Calculated properties

## PbO [Pmn21]
MACE-MPA-0+D3(BJ) (machine-learned potential) results
remark: doubtful
atomic volume: 18.1 Å³ per atom
experimental value: PbO (P4/nmm): volume 19.64 Å³/atom (2 K, diffraction)

## Rb2Cs2PCl [R-3m], Se substituting for Cl, 1 in 4
PBE results
remark: doubtful
M_tot per cell: 1 μB